DFT (PBEsol) run on RbSrCO3F [P-6m2], biaxial ε∥ = +1%, (10-10) plane finished: volume per atom = 16.6 Å3/atom [lab value: unstrained RbSrCO3F (P-6m2): volume 16.65 Å³/atom (293 K, diffraction)]
rVV10 run on Pb3CdSSe3 [Imm2] finished: volume per atom = 28.2 Å3/atom
DFT (LDA) run on Ca6S5Se [C2/m], ε_[100] = -3%, uniaxial finished: volume per atom = 22.0 Å3/atom
MACE-MPA-0 (machine-learned potential) run on Pt5Zn [C2/m] finished: volume per atom = 15.3 Å3/atom
MACE-MPA-0 (machine-learned potential) run on BaCaIn2Al2Te8 [P422] finished: volume per atom = 36.8 Å3/atom
hybrid DFT (HSE06) run on V2S3 [R-3c], at p = 4 GPa finished: volume per atom = 14.6 Å3/atom
r2SCAN-L run on Ti2WAl [Fm-3m] finished: volume per atom = 15.9 Å3/atom
r2SCAN+rVV10 run on WMo2STe3Se2 [Cm], biaxial ε∥ = +1.5%, (001) plane finished: volume per atom = 23.7 Å3/atom
DFT (r2SCAN) run on MoSiGe [P3212], biaxial ε∥ = +0.75%, (0001) plane finished: volume per atom = 14.3 Å3/atom
SevenNet-l3i5 (machine-learned potential) run on ZnCdCu4O6 [Pmm2] finished: volume per atom = 11.7 Å3/atom
SG4 run on Li2ZnBr4 [P-42m] finished: volume per atom = 27.3 Å3/atom [lab value: Li2ZnBr4 (Pnma): volume 24.79 Å³/atom (diffraction)]
hybrid DFT (HSE06) run on A15 V3Pt [Pm-3n], biaxial ε∥ = +1.6%, (001) plane finished: volume per atom = 13.8 Å3/atom [lab value: unstrained V3Pt (Pm-3n): volume 13.89 Å³/atom (diffraction)]
DFT (PBEsol) run on ZrRuFeSn [F-43m], ε_[110] = +1.6%, uniaxial finished: volume per atom = 15.7 Å3/atom
DFT (LDA) run on Au2AgZn [Pm] finished: volume per atom = 15.8 Å3/atom
DFT (r2SCAN) run on WGe2 [I4/mmm], biaxial ε∥ = -1%, (001) plane finished: volume per atom = 14.8 Å3/atom
DFT (r2SCAN) run on Sn2Si7C [R3m] finished: volume per atom = 20.6 Å3/atom